{"formula": "ordered SnS0.5Se0.5", "sg": "Amm2", "xc": "r2SCAN", "remark": "doubtful: it includes the strain energy of another functional's geometry", "heat of formation [eV per atom]": -0.43}
{"formula": "Al5Li13", "sg": "P-3m1", "xc": "PBEsol", "atomic volume [Å³ per atom]": 16.4}
{"formula": "ordered Zr0.5Hf0.5O2", "sg": "P-4m2", "case": "at 9 GPa", "xc": "PET-OMAD-S (machine-learned potential)", "atomic volume [Å³ per atom]": 10.5}
{"formula": "NiSb", "sg": "F-43m", "xc": "RPBE", "remark": "doubtful: it includes the strain energy of another functional's geometry", "energy relative to the P63/mmc phase [meV atom⁻¹]": 420.2}
{"formula": "Li2NbPO6", "sg": "R3", "xc": "PBE", "heat of formation [eV per atom]": -2.21}
{"formula": "ordered Ga0.75Al0.25As", "sg": "P3m1", "case": "+3.6% uniaxial strain along [0001]", "xc": "r2SCAN", "unit-cell edge length a [angstrom]": 3.977, "unit cell dimension c [angstrom]": 13.65, "density [g/cm³]": 4.760, "average distance from each atom to its closest neighbor [angstrom]": 2.462, "shortest bond length from Al to its first coordination sphere [angstrom]": 2.459, "longest Al bond length in the first coordination shell [angstrom]": 2.528}
{"formula": "MgGeO2", "sg": "Cm", "xc": "LDA", "remark": "doubtful: it includes the strain energy of another functional's geometry", "heat of formation [eV per atom]": -2.10}
{"formula": "Co3Ge2Hf3Si", "sg": "P-6", "xc": "SevenNet-0 (machine-learned potential)", "remark": "without LO-TO splitting", "highest Γ-point phonon frequency [cm-1]": 320}
{"formula": "fluorite-type AuGa2", "xc": "SevenNet-l3i5 (machine-learned potential)", "atomic volume [Å³ per atom]": 20.0, "experimental value": "volume = 18.57 Å³/atom (diffraction)"}
{"formula": "K2Sb4S7", "sg": "C2/c", "xc": "MS2", "theoretical E_g [eV]": 1.73}
{"formula": "Ca3HfTiO7", "sg": "I4mm", "xc": "r2SCAN", "average electron effective mass [m₀]": 0.71}
{"formula": "CuNi", "sg": "I4_1/amd", "case": "+2.25% biaxial strain in the (001) plane, other dimensions held", "xc": "WC", "DOS at the Fermi level [states/eV per atom]": 1.075, "mean magnitude of the group velocity on the Fermi surface [10⁵ m/s]": 1.886}
{"formula": "GeSi3O8", "sg": "P3", "xc": "r2SCAN", "average electron effective mass [m₀]": 0.61}
{"formula": "Co2TiV", "sg": "Pmm2", "case": "-1.2% biaxial strain in the (001) plane", "xc": "PBE", "unit-cell edge length a [angstrom]": 2.671, "lattice constant b [angstrom]": 4.102, "unit cell dimension c [angstrom]": 4.489, "density [g/cm³]": 7.314, "average distance from each atom to its closest neighbor [angstrom]": 2.474, "shortest bond length from Ti to its first coordination sphere [angstrom]": 2.474}
{"formula": "HfTiF8", "sg": "P2", "xc": "PBE", "remark": "doubtful", "hole effective mass (harmonic mean over directions) [m₀]": 6.043}
{"formula": "ordered K0.5Li0.5BiO3", "sg": "R3", "xc": "PBEsol", "unit-cell edge length a [angstrom]": 5.740, "unit cell dimension c [angstrom]": 14.43, "density [g/cm³]": 6.774, "average distance from each atom to its closest neighbor [angstrom]": 2.148}
{"formula": "GeSc4Te7", "sg": "P-3m1", "xc": "LDA", "remark": "doubtful: it includes the strain energy of another functional's geometry", "heat of formation [eV per atom]": -0.98}
{"formula": "CuO", "sg": "P4_2/mmc", "case": "at 4 GPa", "xc": "PET-MAD-S 1.6 (machine-learned potential)", "atomic volume [Å³ per atom]": 10.4, "experimental value": "CuO (C2/c) at ambient pressure: volume = 9.85 Å³/atom (diffraction)"}
{"formula": "AlB3N3P", "sg": "Pmm2", "xc": "PBE+D3(BJ)", "remark": "without LO-TO splitting", "highest Γ-point phonon frequency [cm-1]": 1280}
{"formula": "BP", "sg": "P-6m2", "case": "-2% biaxial strain in the (0001) plane", "xc": "GFN1-xTB (tight binding)", "atomic volume [Å³ per atom]": 15.3, "experimental value": "unstrained BP (F-43m): volume = 11.77 Å³/atom (diffraction)"}
{"formula": "marcasite-type RuSb2", "sg": "Pnnm", "case": "-1% biaxial strain in the (001) plane", "xc": "B3LYP", "theoretical E_g [eV]": 1.03, "experimental value": "unstrained RuSb2 (Pnnm): band gap = 0.33 eV (electrical transport)"}
{"formula": "FeNi2Pt3", "sg": "P2/m", "xc": "r2SCAN", "theoretical E_g [eV]": 0.00}
{"formula": "Ga4As3Sb", "sg": "Pmm2", "xc": "PBEsol", "isotropic shear modulus μ (Hill approximation) [GPa]": 38.24, "Young's modulus (Voigt–Reuss–Hill average) [GPa]": 95.34, "Poisson's ratio (Hill)": 0.246, "H_V (empirical estimate) [GPa]": 5.774, "aggregate compressional wave velocity V_P [km s⁻¹]": 4.592, "v_t (polycrystal) [km s⁻¹]": 2.663}
{"formula": "ordered Ge0.5Si0.5O2", "sg": "R-3m", "xc": "MACE-MPA-0 (machine-learned potential)", "heat of formation [eV per atom]": -2.30}